First-principles data

PBE0 run on Si3Ge3N8 [R3] finished: calculated band gap = 5.41 eV
LAK run on ScPb2TaO6 [Pmm2], +1% biaxial strain in the (001) plane finished: calculated band gap = 3.14 eV
GGA-PBE run on wurtzite GaP, under uniaxial strain of +1.5% in the [1-100] direction finished: calculated band gap = 1.30 eV [experiment: GaP (P63mc): band gap = 2.19 eV (nanostructure, film, 10 K, photoluminescence excitation)]
HSE06+D3(BJ) run on trigonal CsAu3O2 [P-3m1, #164], at the lattice parameters of CsAg3O2 finished: calculated band gap = 2.40 eV
GGA-PBEsol run on TaTiW2 [F-43m] finished: calculated band gap = 0.00 eV
GGA-PBE run on orthorhombic BaTiS3 [Amm2, #38] (remark: doubtful: so small a gap may close between the k-points) finished: calculated band gap = 0.10 eV [experiment: BaTiS3 (hexagonal, P63cm): band gap = 0.3 eV (approximate value)]
HSE run on trigonal YInGa2O6 [P-3m1, #164] finished: calculated band gap = 3.57 eV
r²SCAN run on tetragonal Ti2CuAl [P4/mmm, #123], sheared by +1.8% between the [001] and [110] axes finished: calculated band gap = 0.00 eV
PBE+rVV10L run on tetragonal Ba2SrTi3O9 [P4/mmm, #123] finished: calculated band gap = 1.74 eV
GW (G0W0@PBE) run on tetragonal H2O [P4_2nm, #102], under uniaxial strain of +1.2% in the [001] direction finished: calculated band gap = 8.99 eV [experiment: unstrained H2O (ice, P63/mmc): optical gap = 7.4 eV (ultraviolet absorption edge)]
HSE run on orthorhombic TaNbO5 [Immm, #71], at 4.5 GPa finished: calculated band gap = 3.23 eV
optB88-vdW run on Mg2CdWO6 [Imm2] finished: calculated band gap = 1.75 eV
GGA-PBEsol run on rhombohedral AlIn3O6 [R3, #146] finished: calculated band gap = 1.72 eV
GGA-PBEsol run on HfZrTaS6, atomically thin sheet finished: calculated band gap = 0.00 eV
mBJ run on Cd2SSe [P-4m2] finished: calculated band gap = 2.14 eV
r²SCAN run on B4 MgO finished: calculated band gap = 4.23 eV [experiment: MgO (phase not stated): band gap = 7.8 eV (bulk value, approximate)]
GGA-PBEsol run on Cd5S4Se [R3m], +1.6% biaxial strain in the (10-10) plane finished: calculated band gap = 0.51 eV
r²SCAN run on AuCuCoSn [P3m1] finished: calculated band gap = 0.00 eV
GGA-PBE run on Ca2ZrSnO6 [P4/mmm] finished: calculated band gap = 2.94 eV
HSE run on rhombohedral Ga3Al4P7 [R3m, #160], R3m ordered phase, 14% dissimilar pairs finished: calculated band gap = 2.09 eV
LAK run on rhombohedral InVO3 [R3c, #161], uniaxially strained by -3.6% along [0001], zero transverse strain finished: calculated band gap = 0.00 eV
PBEsol+D3(BJ) run on CdCl2, sheet finished: calculated band gap = 4.02 eV
LDA run on trigonal Ru2IrNi [P3m1, #156] finished: calculated band gap = 0.00 eV
RPBE run on tetragonal AlTaO4 [P-4m2, #115] finished: calculated band gap = 3.20 eV
r2SCAN+rVV10 run on trigonal SnSi2Ge3 [P3m1, #156], under biaxial strain of +3% in the (0001) plane, other dimensions fixed finished: calculated band gap = 0.00 eV
GGA-PBEsol run on orthorhombic TiWSi4 [F222, #22], (001) biaxial strain, ε = -0.8% finished: calculated band gap = 0.00 eV
HSE06@PBE run on rhombohedral RbAsF6 [R-3, #148], under uniaxial strain of -0.8% in the [0001] direction finished: calculated band gap = 7.55 eV
HSE06@PBE run on tetragonal SrC2, under uniaxial strain of +2% in the [001] direction finished: calculated band gap = 2.91 eV
GGA-PBEsol run on trigonal ScInN2 [P3m1, #156] finished: calculated band gap = 1.44 eV
GGA-PBEsol run on orthorhombic tridymite (SiO2) [C222_1, #20] finished: calculated band gap = 5.56 eV [experiment: SiO2 (amorphous): band gap = 8.9 eV (approximate)]
GGA-PBEsol run on W2MoGe3Si3 [Cm], +0.75% uniaxial strain along [001] finished: calculated band gap = 0.00 eV
HSE run on tetragonal Sr2SnRuO6 [I4/m, #87] finished: calculated band gap = 1.77 eV